Q: What does LDA give for tetragonal Mg2CdHg2S5 (space group I-4m2)?
A: The wavenumber of the lowest-lying optical phonon at the Brillouin zone centre (negative if imaginary) is 26.76 cm⁻¹.

Q: What does PBE give for the point defect V_La^0 in α-ThSi2-type LaSi2 (30-site supercell)?
A: The density of states within about 0.4 eV of the Fermi energy is 0.413 states/eV per atom.

Q: What does PET-OMAD-S (machine-learned potential) give for monoclinic ordered AlAs0.25P0.75 (space group Pm)?
A: The E_f is -0.26 eV per atom.

Task: estimate the LDA result for a (010) film of NiCu2 (about 11 Å thick).
Answer: work function Φ 5.12 eV

Task: estimate the r²SCAN+D3(BJ)-ATM result for a (110)-oriented surface of chalcopyrite CdGeAs2 (space group I-42d) (slab thickness = 4.2 Å).
Answer: EA 4.37 eV

Q: What does r2SCAN give for alpha-quartz SiO2 (space group P3121) (remark: doubtful: it includes the strain energy of another functional's geometry)?
A: The E_f is -3.06 eV per atom.
In experiments on it, the formation enthalpy is -910.6 kJ/mol (298.15 K, CODATA key value).

Task: estimate the rev-vdW-DF2 result for a sheet of trigonal MoSeTe (space group P3m1) (2 monolayers).
Answer: ionization potential (IP) 4.42 eV

Q: What does r2SCAN give for the point defect V_O^0 in dolomite-type BaB2TiO6 (30-atom simulation cell, with respect to the elemental phases)?
A: The E_form is 6.20 eV.

Task: estimate the r2SCAN result for the point defect V_Pb^0 in rhombohedral PbSnSe2Te (space group R3m) (35-atom simulation cell, with respect to the elemental phases) (remark: doubtful: it includes the strain energy of another functional's geometry).
Answer: E_form 2.37 eV

Q: What does PW91 give for a (11-20)-oriented surface of WC-type CrC (slab thickness = 8.0 Å) (remark: doubtful)?
A: The density of states within about 0.2 eV of the Fermi energy is 0.659 states/eV per atom.

Task: estimate the PBEsol result for a (11-20)-oriented surface of rhombohedral PbSi7 (space group R3m) (slab thickness = 9.9 Å).
Answer: work function Φ 4.53 eV

Task: estimate the MACE-MPA-0 (machine-learned potential) result for a (010)-oriented surface of orthorhombic BaScGeSi (space group Amm2) (slab thickness = 8.5 Å).
Answer: E_surf 0.92 J/m²

Q: What does LDA give for YNiAl (space group P31m)?
A: The density of states within about 0.4 eV of the Fermi energy is 0.719 states/eV per atom.

Q: What does r2SCAN give for a (11-20)-oriented surface of hexagonal LiCuS (space group P6_3/mmc) (slab thickness = 9.7 Å)?
A: The EA is 3.11 eV.

Q: What does PBE+D3(BJ) give for the point defect In_Ga^0 (site 2 of 2) in trigonal In2GaN3 (space group P3m1) (36-atom simulation cell, with respect to the elemental phases) (remark: doubtful: it includes the strain energy of another functional's geometry)?
A: The E_form is 0.89 eV.

Task: estimate the r2SCAN result for a (100)-oriented surface of delta-NbNi3 (slab thickness = 4.3 Å).
Answer: work function Φ 4.81 eV

Q: What does PBE+D3 give for the (11-20) surface of CdInAlO4 (space group R3m) (5.0 Å film)?
A: The ionization potential (IP) is 5.55 eV.

Q: What does PBE give for a (111)-oriented surface of Mo (slab thickness = 12.8 Å)?
A: The average nearest-neighbor distance ⟨dNN⟩ is 2.622 angstrom, the film thickness measured between the outermost atomic centers is 11.34 angstrom and the closest atom–atom distance is 2.474 angstrom.

Task: estimate the HSE06 result for a sheet of rhombohedral graphite (C) (space group R-3m) (3 layers).
Answer: work function Φ 4.32 eV
In the lab, C (P63/mmc) shows a work function of 4.8 eV (film, 7 layers, Kelvin probe force microscopy in ultra-high vacuum).

Task: estimate the PBE result for the point defect Ge_Al in tetragonal Co2FeAl (space group P4/mmm) (x_Ge = 12.5%).
Answer: lattice parameter a 2.869 angstrom, c-axis length 5.665 angstrom, average distance from the dopant site to its 8 nearest neighbors 2.486 angstrom and relative change in volume per atom 0.216 %

Q: What does RPBE give for monoclinic TiCrFe2S4 (space group P2/m) (remark: doubtful: the average over energy may be far from the value at the Fermi level itself, and can even change the other way)?
A: The electron spin polarization in an energy window around EF is -75.01 %.

Q: What does LDA give for the (001) surface of W2Mo (space group I4/mmm) (9.4 Å film) (remark: doubtful: it includes the strain energy of another functional's geometry)?
A: The E_surf is 4.39 J/m².

Task: estimate the PBEsol result for the point defect Pt_Ni^0 (site 2 of 5) in monoclinic IrPt2Ni5Si8 (space group Pm) (32-atom simulation cell, with respect to the elemental phases).
Answer: E_form -0.27 eV

Q: What does PBE give for the point defect v_Si^0 (next to 3 Mo, 5 Si and 2 W) in tetragonal VWMo2Si8 (space group I-4m2) (24-site supercell)?
A: The density of states within about 0.4 eV of the Fermi energy is 0.434 states/eV per atom.

Task: estimate the TPSS result for the (010) surface of SnGe2Te3 (space group Cm) (8.6 Å film).
Answer: EA 4.02 eV

Q: What does r2SCAN give for a (001)-oriented surface of NaCl-type AlAs (slab thickness = 13.1 Å) (remark: doubtful)?
A: The density of states within about 0.2 eV of the Fermi energy is 0.349 states/eV per atom.

Q: What does r2SCAN give for hexagonal ordered Zr0.5Ti0.5N (space group P-6m2)?
A: The calculated Eg is 0.00 eV.

Q: What does SevenNet-l3i5 (machine-learned potential) give for monoclinic VCrP2Se8 (space group C2) (remark: doubtful: it includes the strain energy of another functional's geometry)?
A: The E_f is -0.30 eV per atom.

Q: What does PET-OMat-S (machine-learned potential) give for a (110)-oriented surface of tetragonal RuIrGaAl (space group P4mm) (slab thickness = 8.5 Å)?
A: The E_surf is 1.82 J/m².

Task: estimate the PBE result for the point defect V_As^0 (6-fold site) in hexagonal Ti2GaAs3 (space group P-6m2) (24-site supercell).
Answer: density of states within about 0.4 eV of the Fermi energy 0.581 states/eV per atom

Task: estimate the GFN1-xTB (tight binding) result for trigonal Si3CGe2 (space group P3m1) ((0001) biaxial strain ε∥ = +2.25%, ordered-cell indexing).
Answer: density of states within about 0.4 eV of the Fermi energy 0.124 states/eV per atom

Q: What does PET-OMAD-S (machine-learned potential) give for the (110) surface of TiNbGe4 (space group F222) (4.3 Å film)?
A: The E_surf is 1.26 J/m².